PbBi2HfO6 (R3) by MACE-MPA-0 (machine-learned potential) (remark: doubtful: the cell is unstable against strain in DFT) -> elastic modulus C11 106.7 GPa, elastic modulus C12 104.7 GPa, elastic modulus C13 41.83 GPa, elastic modulus C33 69.34 GPa, elastic modulus C44 17.40 GPa
ordered CdGe0.5Si0.5P2 (I-4) by SCAN+rVV10 (remark: doubtful: it includes the strain energy of another functional's geometry) -> formation energy from the elements -0.20 eV per atom
WC-type NbN, sheared by +4.5% between the [11-20] and [1-100] axes by r2SCAN -> density of electronic states g(E) within roughly 0.2 eV on either side of the Fermi level 0.077 states/eV per atom, energy relative to the unstrained structure 13.78 meV atom⁻¹, σ_shear 9.089 GPa
Nb-Ir compound NbIr (P4/mmm), -2.4% equibiaxial strain in (100) by PBEsol+DMFT -> maximum PM-phase persistent d-shell moment 0.073 μ_B, instantaneous d-shell moment (maximum over sites) 1.711 μ_B, mass enhancement factor 1.073
ordered MgSn0.5Si0.5N2 (I-4) by PET-OMat-S (machine-learned potential) -> energy relative to the I-42m ordering -23.02 meV atom⁻¹
Sn (Cmcm) by r2SCAN+D3(BJ) -> cell volume per atom 37.6 Å³ per atom; vs experiment: Sn (I41/amd): volume 27.06 Å³/atom (298 K, diffraction)
Cs4Rb4ZnHgBi4 (C2/m), at 1.5 GPa by r2SCAN -> calculated band-gap energy 0.87 eV
barium bismuth vanadium nitride Ba2BiVN4 (P4mm) by PET-MAD-S 1.6 (machine-learned potential) -> G_VRH 23.04 GPa, Hill Young's modulus EH 63.71 GPa, elastic modulus C11 150.9 GPa, elastic modulus C12 94.23 GPa, elastic modulus C13 62.27 GPa, elastic modulus C33 103.4 GPa
ordered Ga0.375Al0.625P0.125As0.875 (Pm), under uniaxial strain of +1.6% in the [001] direction by PET-OMAD-S (machine-learned potential) -> cell volume per atom 22.7 Å³ per atom
C8H7ClO2Ru (P-1) by rVV10 -> cell volume per atom 11.5 Å³ per atom
ZnAl4As4Se (R3m) by r2SCAN0 -> calculated band-gap energy 3.07 eV
aluminum copper silver oxide Al2CuAgO4 (P-6m2) by HSE06 -> cell volume per atom 10.5 Å³ per atom
SrYMg4Pt2 (Amm2), -1% uniaxial strain along [100] by HSE03 -> density of electronic states g(E) within roughly 0.2 eV on either side of the Fermi level 0.496 states/eV per atom
anti-CdI2-type Ti2O (P-3m1) by SevenNet-l3i5 (machine-learned potential) -> cell volume per atom 12.3 Å³ per atom
TaMnC (P-62m) by PBEsol -> formation energy from the elements -0.34 eV per atom
ordered Cs0.5K0.5PbAs (P3m1) by HSE06 (remark: doubtful: it includes the strain energy of another functional's geometry) -> formation energy from the elements -0.39 eV per atom
Fe-Pt-Ni compound Fe5Pt4Ni (P4/mmm) by WC (remark: doubtful: it includes the strain energy of another functional's geometry) -> formation energy from the elements -0.18 eV per atom
Ba4Pd4Li3AgZn4 (R3m) by BEEF-vdW -> calculated band-gap energy 0.00 eV
BaFeSeO6 (C2), spiral order, spins rotating in 90° steps by PBEsol -> net spin moment 0.00 μB/atom
L12 PdCu3 (Pm-3m), +1.5% axial strain along [110] at fixed cross-section by EAM (force field) -> energy relative to the unstrained structure 1.525 meV atom⁻¹, uniaxial stress (tension positive) 2.496 GPa
GeSe2 (I-42d) by rVV10 (remark: doubtful: it relaxed to a cell whose proportions differ from the given one's by over 8%) -> hole eff. mass (directional harmonic avg.) 0.327 m_e
zinc silver antimonide ZnAgSb (P63mc) by PBEsol -> ρ 7.710 g/cm³, avg. NN distance rNN 2.740 Å, a 4.278 Å, c lattice constant 8.018 Å, mean bond length between the Ag site and its 7 nearest neighbours 2.772 Å
AsOF (Cc), +3% equibiaxial strain in (100) by HSE06+D3 -> calculated min. direct gap 5.628 eV, hole eff. mass (directional harmonic avg.) 1.636 m_e
LaMnSbO6 (P312), -2% equibiaxial strain in (0001) by HSE06 -> maximum local spin moment 2.736 μ_B
CuPbS3 (P21/m), on the lattice of CuGeS3 by r2SCAN+rVV10 (remark: doubtful: a control may not isolate what it is meant to, or may not be quite as described) -> avg. NN distance rNN 2.313 Å, mean bond length between the Pb site and its 4 nearest neighbours 2.997 Å
C10H5Cl2NO2 (P-1) by PET-OMat-S+D3(BJ) (machine-learned potential) -> cell volume per atom 11.2 Å³ per atom; vs experiment: volume 11.82 Å³/atom (173 K, diffraction)
C4H5BrN2O (P-1), at 2 GPa by PET-MAD-S 1.6+D3(BJ) (machine-learned potential) -> lowest optical-branch frequency at the BZ center (negative for an imaginary mode) 51.60 cm-1
Hf-Ru-Co compound Hf4Ru3Co (Pmmm), constrained to the Hf4Fe3Co lattice by PBEsol -> avg. NN distance rNN 2.659 Å, mean bond length between the Ru site and its 8 nearest neighbours 2.689 Å
manganese nitride Mn3N (P6322), +0.8% equibiaxial strain in (10-10) by r2SCAN -> c lattice constant 4.556 Å, ρ 6.359 g/cm³, avg. NN distance rNN 1.966 Å, shortest N–neighbor distance in the first coordination shell 1.966 Å, longest N bond length in the first coordination shell 1.976 Å, strain along the (10-10) plane normal -0.460 %
Cr-Co-Cu-Cd compound CrCoCuCd (P4/nmm) by PBEsol -> net spin moment 0.61 μB/atom
Sr4ZnSi3 (Pmm2) by r2SCAN -> density of electronic states g(E) within roughly 0.2 eV on either side of the Fermi level 0.391 states/eV per atom
zirconium niobium gallium carbide Zr3NbGa2C2 (P-6m2) by PBEsol -> formation energy from the elements -0.76 eV per atom